r2SCAN+rVV10 predicts that Tl2BaI4 (#65) has an electric field gradient Vzz at Tl of 1.74 ×10²¹ V/m², a Tl-site field-gradient asymmetry parameter of 0.51, an electric field gradient Vzz at Ba of 1.70 ×10²¹ V/m², a Ba-site field-gradient asymmetry parameter of 0.83, a Ba NQCC (absolute value) of 9.70 MHz and a highest ν_NQR(Ba) of 5.38 MHz.
r2SCAN+U predicts that LiFePO4 (#63) has a Curie–Weiss temperature of -23 K. In experiments on LiFePO4 (Pnma), the Curie-Weiss temperature is -78 K (give or take 15, a mean over directions, from the magnetic susceptibility, on a single crystal).
r2SCAN+rVV10 predicts that Na2LiSb (#194) has a Sb 5s orbital occupancy per atom of 1.7, an occupied Sb 5s band center relative to the valence band maximum of -8.09 eV, a Sb 5p orbital occupancy per atom of 4.8 and an occupied Sb 5p band center relative to the valence band maximum of -1.17 eV.
r2SCAN meta-GGA predicts that HgCd2 (#139) has a plasma energy of 7.76 eV, a square root of the mean-square Fermi velocity of 13.5 ×10⁵ m/s, a λ × ρ0 of 11.4 ×10⁻¹⁶ Ω m², a minimum unscreened plasma frequency of 7.62 eV, a max. plasma freq. of 7.83 eV and a resistivity scaling figure of merit ρλ for the best axis of 11.3 ×10⁻¹⁶ Ω m².
r2SCAN meta-GGA gives ScFeGe3 (#57) an electric field gradient Vzz at Sc of 0.87 ×10²¹ V/m², a Sc-site field-gradient asymmetry parameter of 0.79, a Sc NQCC (absolute value) of 4.65 MHz, a highest ν_NQR(Sc) of 0.930 MHz, an electric field gradient Vzz at Fe of -2.66 ×10²¹ V/m² and a Fe-site field-gradient asymmetry parameter of 0.92.
r2SCAN meta-GGA gives CaPd2PtB (P4mm) a mean Bader atomic volume of calcium of 12.0 Å3, a mean Bader atomic volume of palladium of 18.1 Å3, a mean Bader atomic volume of platinum of 22.6 Å3 and a mean Bader atomic volume of boron of 7.5 Å3.
r2SCAN meta-GGA gives CoNiZnAl (F-43m) a reflectivity for light of wavelength 450 nm of 45 %, a reflectivity for light of wavelength 550 nm of 55 %, a reflectivity for light of wavelength 633 nm of 62 % and a reflectivity for light of wavelength 650 nm of 62 %.
r2SCAN meta-GGA predicts that La5Ni2Si (#140) has a PDOS(EF) of lanthanum 5d orbitals per eV per atom of La of 0.77, a PDOS(EF) of lanthanum 4f orbitals per eV per atom of La of 0.076, a PDOS(EF) of nickel 3d orbitals per eV per atom of Ni of 0.29 and a PDOS(EF) of silicon 3p orbitals per eV per atom of Si of 0.21.
r2SCAN meta-GGA gives Y3Fe2Ni7 (R-3m) a plasma energy of 2.06 eV, a square root of the mean-square Fermi velocity of 1.91 ×10⁵ m/s, a λ × ρ0 of 24.0 ×10⁻¹⁶ Ω m², a minimum unscreened plasma frequency of 1.70 eV, a max. plasma freq. of 2.22 eV and a resistivity scaling figure of merit ρλ for the best axis of 20.6 ×10⁻¹⁶ Ω m².
r2SCAN+rVV10 gives BaCrC (#129) an electric field gradient Vzz at Ba of -16.4 ×10²¹ V/m², a Ba-site field-gradient asymmetry parameter of 0.00, a Ba NQCC (absolute value) of 93.6 MHz, a highest ν_NQR(Ba) of 46.8 MHz, an electric field gradient Vzz at Cr of 9.03 ×10²¹ V/m² and a Cr-site field-gradient asymmetry parameter of 0.00.
HSE06 hybrid DFT predicts that Pb2MnPuO6 (#12) has a theoretical smallest valence-to-conduction band separation at the same k-point of 2.80 eV.
r2SCAN+rVV10 shifted to the HSE06 gap predicts that RbPtH2Cl8 (#2) has a zero-frequency electronic refractive index of 2.16, an optical dielectric constant of 4.65, a n(589 nm) of 1.97, a long-wavelength birefringence of 0.465, an optical birefringence at 589 nm of 1.181 and a lowest photon energy with direct absorption coefficient α_dir ≥ 1 μm⁻¹ of 1.37 eV.
r2SCAN meta-GGA gives Hf3NiIr2Zn2Al (#38) an interband part of Im ε(ω) at a photon energy of 3 eV of 15 and an interband part of Im ε(ω) at a photon energy of 5 eV of 11.
r2SCAN meta-GGA predicts that YPd2GeSi (#129) has a mean Bader atomic volume of yttrium of 15.6 Å3, a mean Bader atomic volume of palladium of 20.3 Å3, a mean Bader atomic volume of germanium of 17.4 Å3 and a mean Bader atomic volume of silicon of 15.0 Å3.
r2SCAN meta-GGA predicts that LaZnAl3 (#107) has a bare Drude plasma energy of 3.45 eV, a minimum principal-axis bare plasma energy ħω_p,min of 3.09 eV, a lowest plasmon energy ħω_pl of 13.49 eV, a solar absorptance αs (opaque) of 38 %, a luminous transmittance of a 10 nm thick film of 16 % and a width of the hyperbolic region of 0.00 eV.
r2SCAN meta-GGA predicts that cementite (Fe3C) (Pnma) has an interband part of Im ε(ω) at a photon energy of 3 eV of 15 and an interband part of Im ε(ω) at a photon energy of 5 eV of 7.5.
r2SCAN+rVV10 predicts that Rb2Te2 (#189) has a linear pressure coefficient of Eg of -103 meV/GPa, a theoretical ∂Eg/∂(ln V) of 1.45 eV, a theoretical logarithmic volume derivative of the minimum direct bandgap of 0.08 eV and a modulus of hydrostatic compression of 14.1 GPa.
r2SCAN meta-GGA predicts that Li2MnS2 (#72) has an E(VB) − E(VB−1) in the spin channel of the valence-band maximum of 0.55 eV.
r2SCAN with spin–orbit coupling gives Ca3Th2HfP6 (#12) a SOC-corrected r2SCAN band gap of 0.29 eV.
r2SCAN+rVV10 predicts that Ba8PN3Br4 (#166) has a mn* parallel to the (001) plane of 0.57 m0 and an electron effective mass along c of 0.66 m0.
r2SCAN meta-GGA predicts that Mn3Co3Si2 (#160) has a mean net atomic charge of Mn from Bader analysis of 0.41 e, a mean net atomic charge of Co from Bader analysis of -0.36 e and a mean net atomic charge of Si from Bader analysis of -0.07 e.
r2SCAN+U+rVV10 gives (NH4)2MoF6 (#164) a shortest N–H bond length of 1.02 Å and a shortest Mo–F bond length of 1.96 Å.
r2SCAN+rVV10 gives C4H9NOS2 (P-1) a N NQCC (absolute value) of 6.40 MHz and a highest ν_NQR(N) of 5.90 MHz.
r2SCAN meta-GGA gives Y5Co2In2 (#2) a total magnetic moment per atom of 0.00 μ_B/atom.
r2SCAN meta-GGA gives La4CuO7 (#12) a largest on-site spin moment (sphere-integrated) of 0.45 μ_B.
r2SCAN+U+rVV10 gives RbKVCl6 (C2) an electron effective mass along c of 4.1 m0, a me* along b of 22 m0 and an electron effective mass me* along the a direction of 23 m0.
r2SCAN meta-GGA predicts that Sc2CuSe (#63) has a reflectivity for light of wavelength 450 nm of 31 %, a reflectivity for light of wavelength 550 nm of 34 %, a reflectivity for light of wavelength 633 nm of 45 % and a reflectivity for light of wavelength 650 nm of 47 %.
r2SCAN meta-GGA predicts that MgBe2H6 (#72) has a Be NQCC (absolute value) of 0.285 MHz and a highest ν_NQR(Be) of 0.157 MHz.
r2SCAN+U predicts that Mn3CrO6 (#148) has a modulus of rigidity (G) of 95.9 GPa, a Young's modulus of 248 GPa, a Poisson's ratio ν of 0.29, a crystallographic density Dx of 5.06 g cm⁻³, a modulus of hydrostatic compression of 196 GPa and a universal elastic anisotropy index of 0.12.
r2SCAN meta-GGA gives Sr5ZnGa2 (#140) a relative change in magnetic moment per unit volumetric strain, (dM/M)/(dV/V) of 0.07 and a modulus of hydrostatic compression of 23.6 GPa.
r2SCAN+rVV10 predicts that Al2Se2ICl (#8) has an electron density-of-states effective mass of 1.8 m0, an effective conduction band density of states (300 K) of 6e+19 per cm³, a splitting between the lowest and second-lowest conduction bands of 0.58 eV, an effective mass of holes of 0.83 m0, an effective hole mass for density of states calculations of 3.2 m0 and a NV (300 K) of 1.4e+20 per cm³.
r2SCAN meta-GGA predicts that CeNi2Sb2 (#129) has a Sb 5s orbital occupancy per atom of 1.6, a barycentre of the filled part of the Sb 5s band referenced to the Fermi energy of -10.09 eV, a Sb 5p orbital occupancy per atom of 3.5 and a barycentre of the filled part of the Sb 5p band referenced to the Fermi energy of -3.82 eV.